PBEsol gives Zr2CaBaO6 (space group #38) a density of 5.343 g/cm³, a mean distance to the nearest neighbour of 2.146 Å, a lattice constant a of 4.123 Å, a lattice constant b of 8.161 Å, a lattice constant c of 8.419 Å and a mean distance from the Zr site to its 5 nearest neighbours of 2.067 Å. HSE06@PBE gives AlInO3 (space group #161) (+1% [1-100] uniaxial strain) a calculated band gap of 4.04 eV. PBE predicts that Nb8AsP7 (space group #5) has a lattice constant a of 4.754 Å, a lattice constant b of 11.46 Å, a lattice constant c of 9.505 Å, a density of 6.641 g/cm³, a mean distance to the nearest neighbour of 2.537 Å and a β of the conventional cell of 90.24 °. PBE predicts that In5PS4Cl2 (space group #38) has a hole mass (harmonic mean over directions) of 0.300 m_e. PBE+D3(BJ) gives In3GaTeSe3 (space group Cm) (-1% uniaxial strain along [001]) a hole mass (harmonic mean over directions) of 0.131 m_e, an energy relative to the unstrained cell of 0.588 meV/atom and a uniaxial stress, positive in tension of -0.551 GPa. When Cu2GeSe3 (Cc) is measured, the band gap is 0.81 eV (300 K, optical absorption edge). LDA gives copper germanium selenide (Cu2GeSe3) (space group #9) a calculated band gap of 0.00 eV. rSCAN predicts that Al4AsSb3 (space group #65) (remark: doubtful: it includes the strain energy of another functional's geometry) has a formation energy of 0.26 eV per atom. PBEsol gives SnSiO4 (space group P21) a mean electron effective mass of 0.53 electron masses. HSE06@PBE gives In2Ca2O5 (space group #46) (biaxially strained by -0.5% in the (001) plane) a calculated smallest direct gap of 2.289 eV. RPBE predicts that calcite-type cadmium(II) carbonate has a calculated band gap of 2.66 eV. When NaNO3 (R-3c) is measured, the highest zone-centre phonon is 1384 cm⁻¹ (powder, film, micro-Raman). PET-MAD-S 1.6 (machine-learned potential) predicts that soda niter (NaNO3) (-3% biaxial strain in (0001), no Poisson relaxation) (remark: without LO-TO splitting) has a highest zone-center phonon frequency of 1386 cm⁻¹. PBEsol gives Cu2CdO3 (space group #156) (biaxially strained by -0.8% in the (0001) plane) a net magnetic moment of 0.06 μB per atom. PBE gives Ni2LaB (space group #180) a lattice constant a of 5.477 Å and a lattice constant c of 6.735 Å. PBE predicts that MoSiC2 (space group #156) (biaxially strained by +1.6% in the (0001) plane) has a volume of 12.0 Å³ per atom. PBEsol gives K2NiF4-type MoSr2O4 (biaxially strained by -1.5% in the (001) plane) a strain normal to the (001) plane of 0.991 %. r2SCAN predicts that MoTa (space group #166) has a lattice constant a of 9.164 Å, a lattice constant c of 5.516 Å, a density of 13.75 g/cm³, a mean distance to the nearest neighbour of 2.758 Å, a shortest distance from Ta to its first shell of neighbours of 2.758 Å and a longest distance from Ta to its first shell of neighbours of 2.801 Å. LDA gives an atomically thin sheet of CdSMoO6 an ionization potential of 8.92 eV. In experiments on unstrained SiC (24-layer polytype, R3m), the volume is 10.37 Å³/atom (diffraction). PBEsol predicts that 24R-carborundum (space group #160) (biaxially strained by +0.5% in the (0001) plane) has a volume of 10.4 Å³ per atom. LDA (VWN) predicts that AgNb (space group #65) has a density of states within about 0.2 eV of the Fermi level of 0.771 states/eV per atom and a mean Fermi velocity of 5.286 10⁵ m/s. LDA predicts that Hg4ICl7 (space group #6) has a calculated band gap of 0.59 eV. PET-OMat-S (machine-learned potential) predicts that Zr2Zn (space group #139) (remark: without LO-TO splitting) has a highest zone-center phonon frequency of 195 cm⁻¹. vdW-DF-cx gives RhIr (space group #123) (biaxially strained by -1.5% in the (001) plane) (remark: without LO-TO splitting) a highest zone-center phonon frequency of 226 cm⁻¹. MACE-MPA-0 (machine-learned potential) gives Ba2HgZnO4 (space group P4/mmm) a bulk modulus of 55 GPa. Measurements on unstrained CoSi2 (Fm-3m) find a volume of 12.87 Å³/atom (diffraction). PBE gives fluorite-type CoSi2 (space group Fm-3m) (-2.25% biaxial strain in the (111) plane) a volume of 12.6 Å³ per atom. PBEsol predicts that AgNi4Er (space group #216) has a largest spin moment on one atom of 2.604 μB. PET-OMAD-S (machine-learned potential) predicts that GaSb2P3 (space group #119) (remark: without LO-TO splitting) has a highest zone-center phonon frequency of 346 cm⁻¹. PBEsol predicts that NbCrAlC (space group P-6m2) (+0.8% biaxial strain in the (11-20) plane) has a calculated band gap of 0.00 eV. r2SCAN gives rocksalt indium(III) arsenide (biaxially strained by +0.8% in the (111) plane) a lowest optical phonon at the zone centre (negative if imaginary) of 109.5 cm⁻¹. r2SCAN gives HfSiC2 (space group #156) a density of 7.327 g/cm³, a mean distance to the nearest neighbour of 1.985 Å, a lattice constant a of 3.303 Å, a lattice constant c of 16.59 Å and a mean distance from the Hf site to its 4 nearest neighbours of 2.117 Å. PBE+D3(BJ) predicts that 3R-MoSe2 (space group R3m) (-0.75% biaxial strain in the (0001) plane) has a volume of 19.5 Å³ per atom. PBE gives CoIr (space group #194) (biaxially strained by +3.6% in the (0001) plane) (remark: not the ground state) a strain normal to the (0001) plane of -1.746 %. r2SCAN gives Zn6S5Se (space group #156) a mean electron effective mass of 0.19 electron masses.